Relaxed structures from a DFT study of Pb on Zn's site in ZnTe (F-43m)

They can include metastable forms and reference structures, such as a clean host or a free molecule. Learned potentials proposed many of the starting structures, and made any amorphous part.

A periodic cell (PbTe27Zn26), relaxed in HSE06:
54
Lattice="9.1221 0 -9.1221 0 9.1221 -9.1221 9.1221 9.1221 0" pbc="T T T"
Zn 15.148 15.167 -18.214
Te 10.722 10.792 -16.65
Te 13.657 13.628 -16.719
Te 16.399 16.51 -16.373
Zn 12.164 9.16 -15.205
Zn 12.155 15.171 -15.204
Zn 9.115 6.039 -15.123
Te 10.633 7.629 -13.693
Te 13.691 10.626 -13.673
Te 7.587 10.665 -13.659
Te 10.641 13.63 -13.701
Te 13.679 16.668 -13.674
Te 16.728 13.629 -13.647
Zn 12.195 6.167 -12.172
Zn 9.113 9.135 -12.156
Zn 12.166 12.146 -12.157
Zn 9.153 15.175 -12.207
Zn 15.231 9.169 -12.136
Zn 15.214 15.177 -12.149
Te 10.981 16.519 -10.946
Te 10.668 4.625 -10.654
Te 4.595 10.671 -10.66
Te 16.666 10.805 -10.7
Te 7.595 7.601 -10.648
Te 13.713 7.632 -10.614
Te 10.638 10.636 -10.628
Te 13.713 13.631 -10.638
Te 7.63 13.734 -10.613
Zn 6.079 3.085 -9.057
Zn 3.12 6.043 -9.128
Zn 9.127 6.116 -9.114
Zn 6.088 9.136 -9.127
Zn 12.169 9.137 -9.1
Zn 9.13 12.171 -9.111
Pb 9.123 17.953 -9.115
Te 7.592 4.619 -7.579
Te 4.557 7.627 -7.609
Te 10.657 7.603 -7.585
Te 7.614 10.638 -7.602
Te 13.668 10.671 -7.578
Te 10.63 13.733 -7.615
Zn 3.038 3.114 -6.09
Zn 9.067 3.077 -6.068
Zn 6.077 6.159 -6.051
Zn 9.142 9.137 -6.071
Zn 6.085 12.147 -6.074
Zn 5.97 0.071 -5.963
Te 4.571 4.604 -4.553
Te 10.67 10.673 -4.578
Te 7.63 7.631 -4.531
Zn 3.151 0.077 -3.138
Zn 0.073 3.084 -3.041
Zn 6.112 3.113 -3.021
Zn 3.058 3.081 -0.064

A periodic cell (PbTe27Zn26, charge -2), relaxed in DD-RSH-CAM:
54
Lattice="9.1221 0 -9.1221 0 9.1221 -9.1221 9.1221 9.1221 0" pbc="T T T"
Zn 12.024 12.084 -18.116
Te 10.468 10.413 -16.901
Te 13.622 13.567 -16.711
Te 15.996 16.167 -15.835
Zn 9.211 12.07 -15.348
Zn 12.136 9.263 -15.233
Zn 12.247 15.222 -15.171
Zn 15.306 12.283 -15.095
Te 10.671 13.588 -13.778
Te 10.665 7.656 -13.698
Te 13.751 10.643 -13.695
Te 7.606 10.728 -13.68
Te 16.912 13.69 -13.628
Te 13.623 16.758 -13.534
Zn 9.225 15.149 -12.252
Zn 12.104 6.082 -12.152
Zn 9.093 9.139 -12.194
Zn 12.205 12.155 -12.187
Zn 15.279 15.138 -12.227
Zn 15.243 9.201 -12.08
Zn 18.114 12.107 -12.021
Te 10.94 16.602 -10.912
Te 13.647 7.611 -10.655
Te 10.635 10.653 -10.667
Te 13.771 13.614 -10.666
Te 10.638 4.531 -10.611
Te 7.596 7.609 -10.643
Te 4.597 10.737 -10.574
Te 7.642 13.739 -10.598
Te 16.795 10.526 -10.441
Pb 8.526 16.912 -9.257
Zn 12.231 15.13 -9.178
Zn 6.133 3.021 -9.105
Zn 9.133 6.096 -9.121
Zn 6.087 9.133 -9.097
Zn 12.141 9.137 -9.122
Zn 9.152 12.173 -9.106
Zn 15.129 6.178 -9.041
Te 7.609 4.579 -7.573
Te 4.535 7.611 -7.604
Te 10.661 7.596 -7.571
Te 7.614 10.663 -7.577
Te 13.608 10.712 -7.594
Te 10.626 13.748 -7.611
Zn 0.451 7.055 -6.901
Zn 2.971 3.125 -6.068
Zn 6.08 6.14 -6.067
Zn 9.137 9.139 -6.054
Zn 5.932 0.169 -5.969
Te 4.556 4.59 -4.545
Te 7.62 7.611 -4.517
Te 10.599 10.711 -4.53
Zn 3.087 0.204 -3.035
Zn 6.116 3.119 -2.999

A periodic cell (PbTe27Zn26, charge -1, atomic moments summing to 0.4 μB), relaxed in r2SCAN+rVV10 with forces of up to 0.11 eV/Å left:
54
Lattice="9.1221 0 -9.1221 0 9.1221 -9.1221 9.1221 9.1221 0" pbc="T T T"
Zn 12.027 12.065 -18.144
Te 10.452 10.429 -16.892
Te 13.592 13.583 -16.723
Te 16.191 16.391 -16.132
Zn 12.074 9.188 -15.288
Zn 9.204 12.079 -15.321
Zn 15.184 12.183 -15.174
Zn 12.209 15.206 -15.167
Zn 9.101 6.062 -15.078
Te 10.656 13.595 -13.764
Te 10.633 7.627 -13.665
Te 13.647 10.607 -13.717
Te 7.631 10.725 -13.638
Te 16.735 13.584 -13.584
Te 13.69 16.763 -13.635
Zn 6.087 6.075 -12.162
Zn 12.183 12.169 -12.18
Zn 9.206 15.191 -12.242
Zn 9.141 3.018 -12.064
Zn 12.152 6.125 -12.131
Zn 9.108 9.147 -12.142
Zn 15.206 9.182 -12.145
Te 11.074 16.541 -11.022
Te 10.657 4.57 -10.61
Te 7.601 7.601 -10.639
Te 13.678 7.627 -10.614
Te 16.718 10.638 -10.606
Te 4.601 10.728 -10.604
Te 10.644 10.666 -10.627
Te 13.746 13.61 -10.642
Te 7.646 13.754 -10.614
Pb 8.635 17.139 -9.429
Zn 3.155 6.084 -9.16
Zn 6.136 3.052 -9.095
Zn 9.127 6.101 -9.106
Zn 15.128 6.067 -9.081
Zn 6.097 9.149 -9.126
Zn 12.153 9.149 -9.094
Zn 9.128 12.191 -9.106
Te 7.617 4.579 -7.572
Te 4.578 7.625 -7.601
Te 10.661 7.604 -7.572
Te 7.613 10.664 -7.588
Te 13.646 10.718 -7.585
Te 10.613 13.806 -7.635
Zn 3.006 3.172 -6.101
Zn 6.107 6.14 -6.064
Zn 9.143 9.149 -6.069
Zn 5.98 0.208 -5.933
Te 10.652 10.717 -4.577
Te 4.568 4.614 -4.543
Te 7.63 7.629 -4.536
Zn 3.169 0.196 -3.114
Zn 6.118 3.131 -2.999

A periodic cell (PbTe27Zn26), relaxed in DD-RSH-CAM:
54
Lattice="9.1221 0 -9.1221 0 9.1221 -9.1221 9.1221 9.1221 0" pbc="T T T"
Te 10.662 10.67 -16.705
Te 13.639 13.611 -16.718
Te 16.327 16.519 -16.306
Zn 12.168 9.146 -15.198
Zn 12.162 15.182 -15.199
Zn 9.092 6.059 -15.098
Te 10.625 7.635 -13.675
Te 13.695 10.62 -13.668
Te 10.641 13.613 -13.721
Te 13.684 16.685 -13.681
Te 7.589 10.703 -13.637
Te 16.731 13.608 -13.62
Zn 12.164 12.16 -12.151
Zn 15.207 15.184 -12.158
Zn 12.166 6.147 -12.149
Zn 15.225 9.145 -12.14
Zn 9.103 9.153 -12.149
Te 11.057 16.529 -11.025
Te 4.609 10.708 -10.651
Te 10.656 4.597 -10.643
Te 7.594 7.604 -10.649
Te 13.69 7.634 -10.609
Te 10.631 10.657 -10.625
Te 16.74 10.653 -10.627
Te 13.742 13.607 -10.635
Te 7.642 13.789 -10.6
Zn 6.134 3.029 -9.082
Zn 3.15 6.059 -9.149
Zn 9.129 6.119 -9.119
Zn 15.123 6.064 -9.075
Zn 6.096 9.157 -9.139
Zn 12.16 9.156 -9.095
Zn 9.129 12.202 -9.114
Pb 9.135 17.733 -9.103
Te 7.603 4.597 -7.59
Te 4.571 7.636 -7.617
Te 10.656 7.607 -7.587
Te 7.619 10.659 -7.608
Te 13.644 10.71 -7.586
Te 10.612 13.794 -7.633
Zn 9.093 3.033 -6.109
Zn 3.021 3.174 -6.102
Zn 6.102 6.15 -6.079
Zn 9.152 9.158 -6.082
Zn 6.09 12.163 -6.074
Zn 5.947 0.149 -5.946
Te 4.569 4.632 -4.557
Te 10.661 10.71 -4.597
Te 7.637 7.636 -4.549
Zn 3.178 0.151 -3.168
Zn 9.169 6.069 -3.111
Zn 0.041 3.028 -2.989
Zn 6.116 3.168 -3.009
Zn 3.011 3.033 -0.027

A periodic cell (PbTe27Zn26, charge +1, atomic moments summing to 0.7 μB), relaxed in r2SCAN+rVV10:
54
Lattice="9.1221 0 -9.1221 0 9.1221 -9.1221 9.1221 9.1221 0" pbc="T T T"
Te 13.677 13.669 -16.706
Te 10.807 10.811 -16.555
Te 16.536 16.54 -16.531
Te 10.634 7.591 -13.672
Te 7.599 10.634 -13.676
Te 13.683 10.637 -13.683
Te 10.653 13.675 -13.682
Te 16.708 13.672 -13.68
Te 13.682 16.704 -13.683
Zn 6.088 6.101 -12.159
Zn 12.156 12.163 -12.154
Zn 9.12 9.134 -12.15
Te 16.56 10.812 -10.809
Te 10.825 16.548 -10.825
Te 13.685 13.673 -10.66
Te 10.64 4.567 -10.641
Te 7.601 7.599 -10.643
Te 13.673 7.591 -10.635
Te 4.565 10.633 -10.643
Te 10.64 10.637 -10.64
Te 7.601 13.674 -10.639
Zn 6.032 3.099 -9.075
Zn 3.097 6.031 -9.086
Zn 9.123 6.107 -9.121
Zn 6.093 9.133 -9.124
Zn 12.154 9.133 -9.118
Zn 9.124 12.165 -9.12
Pb 9.118 18.229 -9.117
Te 7.602 4.568 -7.605
Te 4.57 7.591 -7.609
Te 10.642 7.599 -7.602
Te 7.603 10.636 -7.604
Te 13.678 10.634 -7.602
Te 10.64 13.675 -7.604
Zn 3.045 3.053 -6.081
Zn 6.077 6.085 -6.076
Zn 12.159 6.102 -6.082
Zn 9.127 9.134 -6.09
Zn 6.093 12.162 -6.087
Zn 6.019 0.046 -6.016
Zn 9.07 3.1 -6.029
Zn 0.041 6.03 -6.024
Zn 3.084 9.07 -6.038
Te 4.56 4.552 -4.562
Te 7.606 7.593 -4.572
Te 10.643 10.635 -4.568
Zn 3.103 0.045 -3.103
Zn 0.051 3.099 -3.091
Zn 9.081 6.038 -3.089
Zn 6.043 9.073 -3.079
Zn 6.079 3.054 -3.04
Zn 3.048 6.085 -3.044
Zn 3.09 3.096 -0.048
Zn 6.027 6.031 -0.032
